DFT results

[PET-OMAD-S (machine-learned potential)] vacancy-ordered double perovskite rubidium hexachlorotitanate (#225): cell volume per atom = 27.0 Å³/atom; vs observed: volume 27.13 Å³/atom (diffraction)
[PBEsol] YPt2 (Fd-3m): electronic density of states near the Fermi level (within about 0.2 eV) = 0.564 states/eV per atom, directionally averaged bare plasma frequency = 3.711 eV, mean ρ_0 × λ over crystal directions = 16.95 10⁻¹⁶ Ω m²
[LDA] AlB2-type titanium diboride, at a pressure of 7.5 GPa: cell volume per atom = 7.9 Å³/atom; vs observed: TiB2 (P6/mmm) at ambient pressure: volume 8.59 Å³/atom (diffraction)
[PBE] tetragonal BN₂Sb (#115) (remark: doubtful: it relaxed to a cell whose proportions differ from the given one's by over 8%): cell volume per atom = 10.9 Å³/atom
[r2SCAN] cubic AlMoNiW (#216), same cell size and shape as TiWMoAl (remark: doubtful: the cells may be in different spin or electronic states, so their differences needn't come from the stated change): magnetization M = 0.25 μB/atom
[r2SCAN] hexagonal N₃Ta₂W (#174), same cell size and shape as Ta₂NbN₃: electronic density of states near the Fermi level (within about 0.2 eV) = 0.368 states/eV per atom, directionally averaged bare plasma frequency = 4.213 eV, Drude plasma frequency for light polarized in the basal plane = 4.403 eV, bare c-axis plasma frequency ω_p,c = 3.806 eV, mean ρ_0 × λ over crystal directions = 13.82 10⁻¹⁶ Ω m², in-plane ρλ product = 12.32 10⁻¹⁶ Ω m²
[rev-vdW-DF2] tetragonal NaPb (#123): cell volume per atom = 29.3 Å³/atom; vs observed: NaPb (I41/acd): volume 31.04 Å³/atom (diffraction)
[PBEsol] tetragonal BrFRb₂ (#123): Hill shear modulus = 8.79 GPa, Young's modulus (Voigt–Reuss–Hill average) = 22.45 GPa, highest phonon frequency at q = 0 for the cell used in the calculation = 140.9 cm-1, ν_H = 0.277, polycrystalline longitudinal elastic wave velocity v_l = 2.909 km/s, isotropic aggregate V_S = 1.616 km/s
[GFN1-xTB (tight binding)] 6H-silicon carbide (#186): hole eff. mass (directional harmonic avg.) = 0.888 m_0; vs observed: hole mass 1 m_e (6H, single overall value)
[PBE] tetragonal InN₄Sc₃ (#139): calculated electronic band gap = 0.65 eV
[r2SCAN] orthorhombic Mo₂NbTi (#65) (remark: without LO-TO splitting): maximum zone-center phonon frequency (no LO-TO splitting) = 245 cm-1
[PBE] Ti2CuAl (I4/mmm) (remark: doubtful: it includes the strain energy of another functional's geometry): formation energy = -0.23 eV per atom